Calculated properties

Ba4Ru3O10 [Cmce] by HSE06 -> ΔHf -2.0 eV per atom
hexagonal InGaO3 [P63/mmc] by LDA -> ΔHf -2.0 eV per atom
CdI2-type cobaltous iodide by PBE+U -> ΔHf -0.2 eV per atom; vs lab value: formation enthalpy = -88.7 kJ/mol (298 K)
TiCoSn [F-43m] by revPBE -> ΔHf -0.3 eV per atom
BaHgS2 [Pmc21] by HSE06, corrected for spin-orbit coupling -> ΔHf -1.3 eV per atom
Pb2NbO2(SeO3)2Cl [P21] by revTPSS -> ΔHf -1.4 eV per atom
Ca3Fe2Si3O12 [Ia-3d] by HSEsol -> ΔHf -2.9 eV per atom; vs lab value: formation enthalpy = -1376.8 kcal/mol (andradite)
orthorhombic GeS [Pnma] by HSE06+D3 (remark: D3 may have made this false) -> ΔHf -0.3 eV per atom; vs lab value: formation enthalpy = -69 kJ/mol, or -0.358 eV/atom (orthorhombic)
type-I clathrate Ba4Cu3Ge20 by revTPSS -> ΔHf -0.3 eV per atom
chalcopyrite lithium gallium ditelluride by revPBE -> ΔHf -0.7 eV per atom
Cs2Hg6S7 [P42nm] by rVV10 -> ΔHf -0.4 eV per atom
CsCl-type ruthenium monoaluminide by PET-OMat (a learned potential that was trained on PBE), at its own relaxed structure and not DFT's -> ΔHf -0.6 eV per atom; vs lab value: formation enthalpy = -124.1 kJ/mol (powder, direct synthesis calorimetry)
pyrochlore LHO [Fd-3m] by LAK -> ΔHf -3.9 eV per atom
potassium triniobate (KNb3O8) [Cmcm] by HSE06 -> ΔHf -2.7 eV per atom
YCu [Pm-3m] by HSE06 -> ΔHf -0.2 eV per atom; vs lab value: formation enthalpy = -39 kJ/mol
osmium(IV) oxide (OsO2) [P42/mnm] by MACE-MPA-0 (a learned potential that was trained on PBE), at its own relaxed structure and not DFT's -> ΔHf -0.8 eV per atom; vs lab value: formation enthalpy = -70.4 kcal/mol (298 K)
Cr3B4 [Immm] by PBE -> ΔHf -0.5 eV per atom; vs lab value: formation enthalpy = -281.2 kJ/mol (orthorhombic, 298 K)
tetragonal BiOBr [P4/nmm] by PBE+D3 -> ΔHf -1.2 eV per atom; vs lab value: formation enthalpy = -297 kJ/mol
ScSI [Pmmn] by SCAN -> ΔHf -1.9 eV per atom
alpha-zirconium tungstate by LAK -> ΔHf -2.8 eV per atom
EuPd2Si2 [I4/mmm] by r²SCANh -> ΔHf -0.8 eV per atom
2H-WSe2 [P63/mmc] by B3LYP (remark: it relaxed far from the starting structure) -> ΔHf -0.6 eV per atom; vs lab value: formation enthalpy = -185.3 kJ/mol (298 K)
Magnéli phase tetravanadium heptoxide by BEEF-vdW -> ΔHf -2.3 eV per atom; vs lab value: formation enthalpy = -2663.6 kJ/mol (298 K)
iron(II) orthosilicate olivine by vdW-DF2 -> ΔHf -1.9 eV per atom; vs lab value: formation enthalpy = -1480 kJ/mol, or -2.191 eV/atom (orthorhombic)
CsCl-type GdRh by revPBE -> ΔHf -0.8 eV per atom; vs lab value: formation enthalpy = -140 kJ/mol (298 K, high temperature calorimetry)
AlB2-type magnesium diboride by LDA -> ΔHf -0.1 eV per atom; vs lab value: formation enthalpy = -55.66 kJ/mol (calorimetry)
PtTe [R-3m] by optB88-vdW -> ΔHf -0.3 eV per atom
BaSn5 [P6/mmm] by r2SCAN -> ΔHf -0.3 eV per atom
Ti2CS [P63/mmc] by optB88-vdW -> ΔHf -1.4 eV per atom
Tl2Hg3Se4 [C2/c] by HSE06 -> ΔHf -0.4 eV per atom
HfAg [P4/nmm] by SCAN -> ΔHf -0.1 eV per atom
Li2ZnSnSe4 [Pc] by r²SCAN+rVV10 -> ΔHf -0.9 eV per atom